First-principles data

Q: What does PBEsol give for a neutral interstitial oxygen atom ($\mathrm{O_{i}}$) in Sr$_{4}$Mg$_{3}$ (#191) (42-atom cell, Mg-rich)?
A: The formation energy is -5.50 eV.

Task: estimate the r²SCAN0 result for substitutional nitrogen on the oxygen site ($\mathrm{N_{O}}$) in BaP$_{2}$O$_{4}$H$_{4}$ (#68) (1 in 16).
Answer: calculated electronic gap between occupied and empty levels 3.928 eV, net μ$_{spin}$ per cell 1 μB and highest spin magnetic moment among all atomic sites 0.570 μB

Q: What does PBEsol give for substitutional magnesium on the zinc site ($\mathrm{Mg_{Zn}}$) (site 1 of 2) in Cd$_{4}$Zn$_{2}$STe$_{5}$ (#1) (1 in 6)?
A: The calculated maximum gap around the Fermi energy is 0.681 eV and the calculated electronic gap between occupied and empty levels is 0.681 eV.

Task: estimate the r²SCAN+rVV10 result for the (100) facet of CoNi$_{3}$Al$_{3}$ (#44) (4.0 Å film).
Answer: work function 4.34 eV

Task: estimate the SOGGA result for a neutral barium-site vacancy ($\mathrm{V_{Ba}}$) (site 2 of 2) in Ba$_{2}$SrPbSe$_{4}$ (#10) (32-atom cell).
Answer: calculated maximum gap around the Fermi energy 2.086 eV and calculated electronic gap between occupied and empty levels 0.000 eV

Task: estimate the mBEEF result for AgTl$_{2}$CrCl$_{6}$ (#12).
Answer: net spin moment 0.30 μB/atom

Task: estimate the revTPSS result for a neutral N vacancy in HfTiN2 (I41/amd) (32-atom cell).
Answer: DOS within ~0.4 eV of E$_{F}$ 0.397 states/eV per atom

Q: What does HSE12 give for the (11-20) surface of Zr4SiC2P (P-6m2) (5.0 Å film) (remark: doubtful: it includes the strain energy of another functional's geometry)?
A: The surface energy σ is 2.25 J/m².

Q: What does N12 give for the (10-10) surface of Pb3CdS2Se2 (R-3m) (3.6 Å film)?
A: The conduction band minimum below the vacuum level is 3.92 eV.

Task: estimate the r²SCAN+D3(BJ) result for substitutional bismuth on the gallium site ($\mathrm{Bi_{Ga}}$) in wolframite-type gallium orthotantalate (1 in 4).
Answer: calculated maximum gap around the Fermi energy 2.946 eV and calculated electronic gap between occupied and empty levels 2.946 eV
In experiments on undoped GaTaO4 (P2/c), the band gap is 4.61 eV (powder, diffuse reflectance).

Task: estimate the PBEsol result for the (010) facet of TaMoSi (#46) (12.0 Å film).
Answer: work function 3.99 eV

Task: estimate the HSE06 result for Hf$_{2}$GeN (#194).
Answer: DOS within ~0.4 eV of E$_{F}$ 0.318 states/eV per atom

Q: What does PBEsol give for substitutional indium on the silver site ($\mathrm{In_{Ag}}$) (site 1 of 3) in SrAg$_{6}$As$_{2}$ (#123) (1 in 24)?
A: The substitution energy E$_{sub}$ is -0.42 eV.

Q: What does PBEsol give for PtPd$_{2}$Te$_{6}$ (#148)?
A: The volume per atom is 24.1 A^3/atom.

Q: What does HSE06 give for Hg$_{2}$ZnTe$_{3}$ (#156)?
A: The calculated direct gap E$_{g}$,dir is 0.423 eV.

Task: estimate the PET-MAD-S 1.6 (machine-learned potential) result for substitutional tungsten on the bismuth site ($\mathrm{W_{Bi}}$) in La$_{3}$BiO (#166) (1 in 7).
Answer: substitution energy E$_{sub}$ 3.59 eV